First-principles data

Calculations on AgCOBr in Pmn21 with HSE06+BSE yield a binding energy of the lowest direct exciton of 1.533 eV, an energy of the lowest bright exciton of 2.761 eV and a refractive index at 589 nm with excitons of 2.118.
Calculations on the magnesium zinc oxide Mg3ZnO4 in P4/nmm (biaxial ε∥ = -0.75%, (001) plane) with DFT-HSE06 yield a computed band gap of 4.46 eV.
Calculations on the Zn-Ag compound Zn3Ag in P-6m2 with PET-MAD-S 1.6 (machine-learned potential) yield a volume of 15.0 Å³/atom.
With MACE-MPA-0+D3(BJ) (machine-learned potential), we obtain for AsLi2PZn2 in Cm a shear modulus (Hill average) of 31.81 GPa, a Young's modulus (Hill average) of 83.49 GPa, a highest zone-centre vibration of the computed cell of 352.8 cm⁻¹, an energy of mixing from LiZnAs and LiZnP in the P63mc structure of 2.307 meV/atom, a Poisson's ratio (Hill average) of 0.312 and a longitudinal speed of sound in a polycrystal of 5.097 km/s.
Calculations on Sr2AsCl in R-3m with DFT-PBEsol yield an elastic Debye temperature of 232.8 K.
With DFT-HSE06, we obtain for the calcium titanium copper germanide CaTiCu2Ge in I-4m2 an energy of formation of -0.21 eV/atom.
With PET-OMAD-S+D3(BJ) (machine-learned potential), we obtain for pyrochlore Lu2O7Ti2 (-1% uniaxial strain parallel to [001]) a volume of 11.2 Å³/atom.
With MACE-MPA-0 (machine-learned potential), we obtain for CsPbTlCl6 in P312 (remark: without LO-TO splitting) a top optical phonon of 257 cm-1.
Calculations on In2Sb2S3Se3 in R3m (+2% biaxial strain in the (0001) plane) with r2SCAN+D3(BJ) yield a lattice constant a of 4.013 Å, a lattice constant c of 54.41 Å, a density of 5.293 g/cm³, a mean distance to the nearest neighbour of 2.701 Å, a shortest distance from Sb to its first shell of neighbours of 2.670 Å and a longest distance from Sb to its first shell of neighbours of 2.993 Å.
Calculations on the Ti-Ru-In compound Ti4Ru3In in P4/mmm with DFT-PBEsol yield a density of states within about 0.2 eV of the Fermi level of 0.491 states/eV per atom, a shear modulus (Hill average) of 83.13 GPa, a Young's modulus (Hill average) of 218.3 GPa, an elastic constant C11 of 307.1 GPa, an elastic constant C12 of 143.7 GPa and an elastic constant C13 of 145.1 GPa.
With PET-OMAD-S+D3(BJ) (machine-learned potential), we obtain for rhombohedral KNbO3 in R3m (+1% uniaxial strain parallel to [1-100]) (remark: doubtful: the cells may differ in a second way, such as a distortion that only some of them made, so their differences needn't come from the stated change) a volume of 12.6 Å³/atom. Experiment gives unstrained KNbO3 (P4mm) a volume of 12.98 Å³/atom (diffraction).
Calculations on Hf4CF3 in Pm-3m (on the lattice of Hf4CN3) with DFT-PBEsol yield a computed band gap of 0.00 eV.
Calculations on the Ag-Ru compound AgRu2 in P63/mmc with MACE-MPA-0 (machine-learned potential) yield an energy of formation of 0.30 eV/atom.
Calculations on Ca2TaNO3 in Cmcm (on the lattice of Sr2TaNO3) with DFT-r2SCAN yield a computed band gap of 1.31 eV.
Calculations on the bismuth gold telluride BiAuTe2 in R-3m with DFT-PBEsol (remark: without LO-TO splitting) yield a top optical phonon of 206 cm-1.
Calculations on Ga2GeTe in I-42d with PET-OMat-S (machine-learned potential) yield an elastic constant C44 of 33.62 GPa, a Poisson's ratio (Hill average) of 0.236, a longitudinal speed of sound in a polycrystal of 3.862 km/s, a transverse speed of sound in a polycrystal of 2.270 km/s and an elastic Debye temperature of 247.3 K.
Calculations on P6Pb2SiZn3 in C2 with PET-OMat-S (machine-learned potential) yield a volume of 22.7 Å³/atom.
With DFT (LDA), we obtain for the magnesium zinc telluride MgZn5Te6 in P-31m (remark: doubtful: the cell and its end members may not have kept one structure) an energy of mixing from MgTe and ZnTe in the P63/mmc structure of 18.36 meV/atom.
With HSEsol, we obtain for the cesium rubidium palladium hydride CsRbPdH2 in R3m a computed smallest direct gap of 2.761 eV.
With r2SCAN+rVV10, we obtain for Lu2PbF2 in R-3m a computed band gap of 0.00 eV.
Calculations on the Li-Y-Pd-Pb compound LiYPdPb in F-43m (constrained to the LiYPdSn lattice) with DFT-HSE06 yield a computed smallest direct gap of 1.019 eV.
With PBEsol on HSE06 bands+SOC, we obtain for rutile O2Sn (biaxial ε∥ = +3.6%, (110) plane) an electron mobility at 300 K (mean over directions) of 456.2 cm²/(V s), an electron mobility at 300 K (in the strained plane, on average) of 475.8 cm²/(V s) and an electron mobility at 300 K (normal to the strained plane) of 417.1 cm²/(V s). Measurements on unstrained O2Sn (P42/mnm) find an electron mobility of 240 cm²/(V s) (approximate).
With DFT-PBEsol, we obtain for the scandium gallium nitride Sc4Ga3N7 in Immm a computed band gap of 1.09 eV.
With DFT-r2SCAN, we obtain for AgCdCuS2Se2Sn in P1 an energy of formation of -0.47 eV/atom.